Computed values

When AlN (F-43m) is measured, the smallest direct gap is 5.93 eV (film, spectroscopic ellipsometry). When AlN (F-43m, no. 216) ((001) plane strained biaxially by +3%, remaining dimensions unchanged) is calculated with DSH, the theoretical smallest direct gap is 5.525 eV.
When ordered Sc0.5In0.5N (R3m, no. 160) (under uniaxial strain of -0.75% in the [0001] direction) is calculated with PBEsol (remark: without LO-TO splitting), the highest zone-center phonon is 591 cm-1.
When gamma-Ge3N4 (Fd-3m, no. 227) is calculated with r2SCAN+D3(BJ), the volume is 9.8 Å³/atom.
When CdMg3S2Te2 (Pm) (+0.75% biaxial strain in the (001) plane) is calculated with r²SCAN (remark: without LO-TO splitting), the highest zone-center phonon is 347 cm-1.
When Mo2NiRu (Pmmm, no. 47) is calculated with r²SCAN, the resistivity at 300 K is 19.3 μΩ cm.
When ordered CuTe0.5S0.5 (Cmc2_1, no. 36) is calculated with PET-OMAD-S (machine-learned potential), the bulk modulus is 60 GPa.
When Cd2Hg2STe3 (P3m1, no. 156) is calculated with PBEsol, the volume is 31.9 Å³/atom.
When pseudocubic P4Si3 (P-43m, no. 215) is calculated with MGGAC, the theoretical band gap is 1.03 eV.